First-principles data

1. KMn2F5 (Imma): PBE+U volume 17.1 Å³/atom
2. NaCl-type silver chloride, ε_biax = +0.5% in the (001) plane: LDA volume 19.3 Å³/atom; vs experiment: unstrained AgCl (Fm-3m): volume = 21.33 Å³/atom (diffraction)